Calculated properties

The (10-11) face of W6Cr7 in R-3m (4.1 Å film) was studied in GGA-PBE (remark: doubtful), where its work function Φ equals 4.34 eV.
The (010) face of Sc3InN4 in P21/m (6.5 Å film) was studied in GGA-PBE, where its nearest-neighbor distance averaged over all atoms equals 2.098 angstrom, its z_max − z_min of the slab's atomic positions equals 4.879 angstrom and its shortest interatomic distance equals 2.054 angstrom.
The V_{Si}⁰ defect in Pb3Si2C in I-4m2 (30-atom cell, from the pure elements) was studied in GGA-PBE (remark: doubtful: it includes the strain energy of another functional's geometry), where its defect formation enthalpy ΔHf equals -1.09 eV.
Within r2SCAN meta-GGA, a neutral Zr vacancy (4-fold site) in HfZr2TiO8 in I-4 (24-atom cell) is found to have a cell spin magnetic moment of 4 Bohr magnetons and a maximum spin magnetic moment on a single atom of 0.605 Bohr magnetons.
The (010) face of In2GaP2As in Imm2 (12.2 Å film) was studied in HSE06@PBE, where its calculated minimum direct band gap equals 1.687 eV.
SrCa4 in I4/m was studied in PET-OMat-S (machine-learned potential), where its cell volume per atom equals 44.5 Å³/atom.
Within MEAM (force field), FePd in P63/mmc is found to have a stiffness matrix element C44 of 34.01 GPa, a polycrystalline Poisson's ratio ν (Hill average) of 0.372, a polycrystalline longitudinal sound velocity of 4.913 km/s, a vt (polycrystal) of 2.216 km/s and a Debye temperature from elastic wave velocities of 311.2 K.
Within LAK, Sn3Ge4Si3 in Cm is found to have a calculated widest band gap in the vicinity of the Fermi level of 0.446 eV and a calculated E_gap (HOMO-LUMO) of 0.446 eV.
Within r2SCAN meta-GGA, a slab cut parallel to the (0001) plane of NbSi2 (about 9 Å thick, with Cr for the outermost Nb) is found to have a magnetization M of 0.47 μB per atom.
The (100) surface of LuOs2Si2 in I4/mmm (6.2 Å film) was studied in r2SCAN meta-GGA (remark: doubtful: it includes the strain energy of another functional's geometry), where its surface energy per unit area equals 2.58 J/m2.
Within optB88-vdW, Pb substituting for Zr (next to 6 N) in Zr3CN2 in P-3m1 (1 in 12) is found to have a DOS within ~0.4 eV of EF of 0.242 states/eV per atom.
A 2D form of guanajuatite (Bi2Se3) (2 layers) was studied in r2SCAN+D3(BJ), where its cleaving energy equals 0.52 J/m2.
Within PBE+D3, α-MgCl2 in R-3m (under +2% of biaxial strain in the (0001) plane) is found to have a calculated widest band gap in the vicinity of the Fermi level of 5.302 eV and a calculated E_gap (HOMO-LUMO) of 5.302 eV. As measured, unstrained MgCl2 (R-3m) has a band gap of 9.2 eV.
RuPdZnPb in P4mm was studied in GGA-PBEsol, where its DOS within ~0.2 eV of EF equals 0.431 states/eV per atom, its mean magnitude of the group velocity on the Fermi surface equals 4.785 10⁵ m/s, its shear modulus (VRH average) equals 42.55 GPa, its Hill-averaged Young's modulus equals 116.7 GPa, its stiffness matrix element C11 equals 199.3 GPa and its stiffness matrix element C12 equals 134.0 GPa.
Within GGA-PBE, the Pb_{Bi} defect (site 2 of 2) in Bi2VAsO8 in C2 (1 in 4) is found to have a lattice parameter along the a axis of 7.301 angstrom, a cell parameter along the b axis of 11.86 angstrom, a length of lattice vector c of 5.159 angstrom, an avg. dopant–NN distance (8 neighbors) of 2.503 angstrom and a volumetric strain based on volume per atom of 0.350 %.
Y6TaNbO14 in C2/m was studied in MACE-MPA-0+D3(BJ) (machine-learned potential), where its shear modulus (VRH average) equals 89.07 GPa, its Hill-averaged Young's modulus equals 226.5 GPa, its Γ-point frequency of the computational cell's topmost phonon branch equals 831.2 cm⁻¹, its polycrystalline Poisson's ratio ν (Hill average) equals 0.271, its polycrystalline longitudinal sound velocity equals 6.974 km/s and its vt (polycrystal) equals 3.908 km/s.
SnGe2SeTe2 in P3m1 was studied in PET-OMat-S (machine-learned potential), where its lowest Γ-point phonon frequency excluding acoustic modes (imaginary reported as negative) equals 43.32 cm⁻¹.
The V_{Hf}⁰ defect in alpha-HfNBr (24-atom cell) was studied in PBE+D3(BJ) (remark: doubtful: the moment doesn't fit the electron count, so bands are partly filled on this k-mesh), where its cell spin magnetic moment equals 3.598 Bohr magnetons and its maximum spin magnetic moment on a single atom equals 0.434 Bohr magnetons.
matlockite-type BaFCl was studied in SevenNet-l3i5 (machine-learned potential), where its cell volume per atom equals 24.3 Å³/atom. In the lab, it shows a volume of 23.25 Å³/atom (diffraction).
Within DFT-LDA, Pb substituting for In in a sheet of InGaSe2 (1 in 9) (remark: doubtful) is found to have a cell spin magnetic moment of 0.492 Bohr magnetons and a maximum spin magnetic moment on a single atom of 0.108 Bohr magnetons.
LiNbO3-type ZnTiO3 was studied in GGA-PBEsol, where its one-third of the trace of the high-frequency dielectric tensor equals 6.190, its n_avg (long-wavelength limit, mean over directions) equals 2.488 and its optical anisotropy Δn (ne − no) equals -0.142.
A slab cut parallel to the (110) plane of CuAl (about 10 Å thick) was studied in DFT-LDA, where its DOS within ~0.2 eV of EF equals 0.327 states/eV per atom.
Within GGA-PBE, the (11-20) surface of rhombohedral Al4C3 in R-3m (6.7 Å film) is found to have an electron affinity χ of 3.29 eV.
Within TPSS, RbCu4S3 in P4/mmm (remark: doubtful) is found to have a DOS within ~0.4 eV of EF of 0.417 states/eV per atom.
A 2D form of Bi4SSeTe4 in C2/m (2 layers) was studied in HSE06@PBE, where its calculated energy gap equals 0.82 eV.
Within PBE+D3(BJ), a 2D form of 1T'-MoTe2 (1 layer) is found to have a work function Φ of 4.45 eV. As measured, MoTe2 (1T' (monoclinic), P21/m) has a work function of 4.5 eV (film, UPS).
The (10-10) face of AuCuSb2 in P-3m1 (3.7 Å film) was studied in GGA-PBEsol, where its nearest-neighbor distance averaged over all atoms equals 2.627 angstrom, its z_max − z_min of the slab's atomic positions equals 1.910 angstrom and its shortest interatomic distance equals 2.623 angstrom.
Within r2SCAN meta-GGA, Cs2NbSbO6 in Fm-3m is found to have a ΔEf of -2.01 eV per atom.
Within HSE06 hybrid DFT, the (10-10) face of Sn3SSe2 in P-3m1 (10.8 Å film) is found to have a calculated energy gap of 0.53 eV.
Within r2SCAN meta-GGA, NbSiC2 in P3m1 is found to have a DOS within ~0.4 eV of EF of 0.203 states/eV per atom.
Within BLYP, the (110) face of YScN2 in P4/mmm (21.3 Å film) is found to have an electron affinity χ of 2.87 eV.
Within GGA-PBEsol, the (11-20) face of CuPt-ordered GaAlAs2 (10.1 Å film) is found to have a surface energy per unit area of 0.76 J/m2.